trigonal V3CN2 (P-3m1), neutral vanadium vacancy (next to 6 N), pure-element reservoirs, 24-atom supercell / LDA (remark: doubtful: it includes the strain energy of another functional's geometry) / energy of formation 2.6 eV
TaP (I41md), (110) surface, 4.7 Å film / PET-MAD-S 1.6+D3(BJ) (machine-learned potential) / specific surface energy 2.6 J m⁻²
triclinic HZn2AsO5 (P-1) / revTPSS (remark: doubtful: it includes the strain energy of another functional's geometry) / enthalpy of formation -1.3 eV atom⁻¹; vs experiment: HZn2AsO5 (Pnnm): formation enthalpy = -1402 kJ/mol (powder, 298.15 K, acid-solution calorimetry in 5 N HCl)
MoOs (P-6m2) / GGA-PBE (remark: doubtful: it includes the strain energy of another functional's geometry) / enthalpy of formation 0.1 eV atom⁻¹